{"formula": "β-Ga2Se3", "sg": "Cc", "case": "+0.5% uniaxial strain along [010]", "experimental value": "Ga2Se3 (Cc): a = 6.661, b = 11.652, c = 6.649 Å (X-ray powder diffraction, on the paper's own axes)", "xc": "HSE06 hybrid DFT", "lattice constant a [Å]": 6.726, "lattice constant b [Å]": 11.91, "lattice constant c [Å]": 6.691, "density [g/cm³]": 4.915, "mean distance to the nearest neighbour [Å]": 2.386, "shortest distance from Ga to its first shell of neighbours [Å]": 2.337}
{"formula": "monoclinic ReMo3S6Te2", "sg": "Cm", "case": "at 2 GPa", "xc": "r2SCAN+D3(BJ)", "lattice constant a [Å]": 25.86, "lattice constant b [Å]": 3.208, "lattice constant c [Å]": 5.598, "density [g/cm³]": 6.703, "mean distance to the nearest neighbour [Å]": 2.438, "shortest distance from Re to its first shell of neighbours [Å]": 2.357}
{"formula": "monoclinic ordered FeTe0.5Se0.5S", "sg": "Pm", "xc": "r2SCAN meta-GGA", "lattice constant a [Å]": 4.832, "lattice constant b [Å]": 3.563, "lattice constant c [Å]": 5.737, "density [g/cm³]": 6.451, "mean distance to the nearest neighbour [Å]": 2.312, "β of the conventional cell [°]": 94.79}
{"formula": "MgSiO3 post-perovskite", "sg": "Cmcm", "case": "-1.2% uniaxial strain along [100]", "experimental value": "unstrained MgSiO3 (enstatite, Pbca): density 3190 kg/m³", "xc": "HSE06 hybrid DFT", "lattice constant a [Å]": 2.647, "lattice constant b [Å]": 9.088, "lattice constant c [Å]": 6.654, "density [g/cm³]": 4.166, "mean distance to the nearest neighbour [Å]": 1.836, "shortest distance from Si to its first shell of neighbours [Å]": 1.789}
{"formula": "rhombohedral HfCdF6", "sg": "R-3", "xc": "DFT (PBEsol)", "lattice constant a [Å]": 5.937, "lattice constant c [Å]": 14.62, "density [g/cm³]": 4.518, "mean distance to the nearest neighbour [Å]": 2.030}
{"formula": "WSn2", "sg": "Fddd", "xc": "r2SCAN meta-GGA", "lattice constant a [Å]": 5.528, "lattice constant b [Å]": 9.577, "lattice constant c [Å]": 18.94, "density [g/cm³]": 11.16, "mean distance to the nearest neighbour [Å]": 2.827}
{"formula": "monoclinic Sn2TiWSe8", "sg": "C2/m", "case": "(001) in-plane biaxial strain of +0.5%", "xc": "r2SCAN meta-GGA", "lattice constant a [Å]": 13.13, "lattice constant b [Å]": 7.863, "lattice constant c [Å]": 7.197, "density [g/cm³]": 5.880, "mean distance to the nearest neighbour [Å]": 2.583, "shortest distance from Sn to its first shell of neighbours [Å]": 2.748}
{"formula": "orthorhombic Ni5Mn3", "sg": "Cmmm", "case": "[010] axis strained uniaxially by +2%", "xc": "DFT (PBEsol)", "lattice constant a [Å]": 6.540, "lattice constant b [Å]": 7.466, "lattice constant c [Å]": 3.720, "density [g/cm³]": 8.380, "mean distance to the nearest neighbour [Å]": 2.441, "shortest distance from Ni to its first shell of neighbours [Å]": 2.400}
{"formula": "tetragonal ordered NiWSi1.5Ge0.5", "sg": "P4mm", "xc": "r2SCAN meta-GGA", "lattice constant a [Å]": 3.042, "lattice constant c [Å]": 11.20, "density [g/cm³]": 10.28, "mean distance to the nearest neighbour [Å]": 2.529, "shortest distance from Si to its first shell of neighbours [Å]": 2.458, "longest distance from Si to its first shell of neighbours [Å]": 3.042}
{"formula": "rhombohedral AlInO3", "sg": "R3c", "case": "(0001) in-plane biaxial strain of -1%", "xc": "r2SCAN meta-GGA", "lattice constant a [Å]": 5.090, "lattice constant c [Å]": 13.43, "density [g/cm³]": 6.277, "mean distance to the nearest neighbour [Å]": 1.919, "shortest distance from In to its first shell of neighbours [Å]": 2.091, "longest distance from In to its first shell of neighbours [Å]": 2.266}
{"formula": "tetragonal CrHf4C2N3", "sg": "I4mm", "xc": "DFT (PBEsol)", "remark": "not the ground state", "lattice constant a [Å]": 3.162, "lattice constant c [Å]": 22.41, "density [g/cm³]": 12.33, "mean distance to the nearest neighbour [Å]": 2.174}
{"formula": "Cu3Au-type Ir3V", "experimental value": "a = 3.812 Å (diffraction)", "xc": "DFT (PBEsol)", "lattice constant a [Å]": 3.795, "density [g/cm³]": 19.07, "mean distance to the nearest neighbour [Å]": 2.683}
{"formula": "In3B3N4P2", "sg": "Amm2", "case": "at 5 GPa", "xc": "r2SCAN+D3(BJ)", "lattice constant a [Å]": 5.079, "lattice constant b [Å]": 2.830, "lattice constant c [Å]": 23.02, "density [g/cm³]": 4.967, "mean distance to the nearest neighbour [Å]": 1.714, "shortest distance from N to its first shell of neighbours [Å]": 1.372}
{"formula": "H8TiN2F6", "sg": "P-3m1", "experimental value": "a = 5.92, c = 4.702 Å (diffraction)", "xc": "HSE06+D3", "lattice constant a [Å]": 5.935, "lattice constant c [Å]": 4.656, "density [g/cm³]": 2.314, "mean distance to the nearest neighbour [Å]": 1.370}
{"formula": "tetragonal YLaBa8O10", "sg": "P4", "xc": "r2SCAN meta-GGA", "lattice constant a [Å]": 8.551, "lattice constant c [Å]": 5.454, "density [g/cm³]": 6.190, "mean distance to the nearest neighbour [Å]": 2.508}
{"formula": "orthorhombic W3Ti5CN3", "sg": "Imm2", "case": "at 8 GPa", "xc": "r2SCAN meta-GGA", "lattice constant a [Å]": 6.018, "lattice constant b [Å]": 6.917, "lattice constant c [Å]": 6.949, "density [g/cm³]": 9.701, "mean distance to the nearest neighbour [Å]": 2.013, "shortest distance from N to its first shell of neighbours [Å]": 1.987}